DFT results

Compound	Space group	System	measured	Functional	Remark	Result
zinc-blende GaP	F-43m	-	electronic permittivity 9.08, refractive index 3.45 (zincblende, 298 K)	LDA	-	mean high-frequency relative permittivity 10.59; orientationally averaged refractive index in the long-wavelength limit 3.253; birefringence (ne − no) 0.000
cubic sodium hydride	Fm-3m	-	refractive index 1.47 (at 589 nm, 298 K)	PBEsol	-	mean high-frequency relative permittivity 3.260; orientationally averaged refractive index in the long-wavelength limit 1.806; birefringence (ne − no) 0.000
CsCl-type cesium iodide	Pm-3m	-	electronic permittivity 3 (table mostly at 300 K), refractive index 1.788 (Tl-activated)	PBEsol	-	mean high-frequency relative permittivity 3.504; orientationally averaged refractive index in the long-wavelength limit 1.872; birefringence (ne − no) 0.000
GaAlPAs	P3m1	-1% biaxial strain in the (0001) plane	-	PBEsol	doubtful	mean high-frequency relative permittivity 10.35; orientationally averaged refractive index in the long-wavelength limit 3.217
CsAu	Pm-3m	-2.25% uniaxial strain along [111], other dimensions held	-	LDA	doubtful	mean high-frequency relative permittivity 7.487; orientationally averaged refractive index in the long-wavelength limit 2.736
wurtzite aluminum nitride	P63mc	-1.6% biaxial strain in the (10-10) plane	unstrained AlN (P63mc): electronic permittivity 4.6	LDA	-	mean high-frequency relative permittivity 4.495
Cu4OS	P-43m	-1% uniaxial strain along [111]	-	PBEsol	doubtful	mean high-frequency relative permittivity 9.947; orientationally averaged refractive index in the long-wavelength limit 3.154
rhombohedral Ga2CS	R3m	+1% uniaxial strain along [0001]	-	PBE	doubtful	mean high-frequency relative permittivity 8.126; orientationally averaged refractive index in the long-wavelength limit 2.851
zinc blende cadmium selenide	F-43m	on the lattice of CdS	unstrained CdSe (P63mc): electronic permittivity 5.8 (optical dielectric constant)	PBEsol	doubtful	mean high-frequency relative permittivity 8.473
trigonal CdZnSe2 (cadmium zinc selenide)	P3m1	-	-	PBE	doubtful	mean high-frequency relative permittivity 7.777; orientationally averaged refractive index in the long-wavelength limit 2.789
NaCl-type sodium bromide	-	-	electronic permittivity 2.6 (table mostly at 300 K), refractive index 1.6412 (B1, at 589 nm)	r²SCAN+D3(BJ)-ATM	-	mean high-frequency relative permittivity 2.749; orientationally averaged refractive index in the long-wavelength limit 1.658; birefringence (ne − no) 0.000
defect chalcopyrite CdGa2Te4	I-4	-	refractive index 3 (spectroscopic ellipsometry)	PBE	doubtful	mean high-frequency relative permittivity 9.925; orientationally averaged refractive index in the long-wavelength limit 3.150